Calculated properties

Br1 N1 Ti2 in P-6m2, (0001) in-plane biaxial strain of -2% | r2SCAN | density of states within about 0.2 eV of the Fermi level 0.443 states/eV per atom | mean Fermi velocity 3.023 10⁵ m/s
K2TeO3 in P-3 | HSE06@PBE | calculated smallest direct gap 4.988 eV
SnGe in F222 | PBE | calculated band gap 0.00 eV
Pd6Ge2Si in P-6, +0.5% biaxial strain in the (0001) plane | revPBE | density of states within about 0.2 eV of the Fermi level 0.219 states/eV per atom
HfTiO4 in C2/m | PBEsol | volume 12.7 Å³ per atom
Hf2 Se6 Ti1, nanosheet, +2% in-plane uniaxial strain perpendicular to the shortest lattice vector, other dimensions fixed | PBE | electron affinity 5.18 eV
KCdSb in P4/nmm, -3% biaxial strain in the (001) plane | r2SCAN (remark: doubtful: the k-mesh, or the interpolation on it, may be too coarse) | lowest optical phonon at the zone centre (negative if imaginary) 30.75 cm⁻¹
Mo1 O6 Te1 in I4/m | PBE0@PBE | calculated band gap 3.20 eV
cobalt monoboride in Pnma, (001) in-plane biaxial strain of -1.6% | LDA | lattice constant a 4.957 Å | lattice constant b 2.983 Å | lattice constant c 3.911 Å | density 8.009 g/cm³ | mean distance to the nearest neighbour 1.929 Å | shortest distance from B to its first shell of neighbours 1.819 Å; vs experiment: CoB (Pnma): a = 5.25, b = 3.042, c = 3.956 Å (powder X-ray diffraction, on the paper's own axes); unstrained CoB (orthorhombic, Pnma): density 7.25 g/cm³
GdMnO3 in Pnma | PBE+U | volume 12.1 Å³ per atom; vs experiment: volume 11.59 Å³/atom (diffraction)
As1 Ga1 In1 P1 in Pmm2 | GW (G0W0@PBE) | calculated smallest direct gap 0.981 eV
B2 Cl8 Mg1 in P-3m1 | PBEsol+D3(BJ) (remark: doubtful: it includes the strain energy of another functional's geometry) | formation energy -1.13 eV per atom